Simulation summary

SevenNet-l3i5 (machine-learned potential) run on cubic BaSi2 (barium disilicide) (P4_332, no. 212) finished: E_form = -0.37 eV/atom [observed: BaSi2 (Pnma): formation enthalpy = -140 kJ/mol (powder, Knudsen effusion vapour pressures)]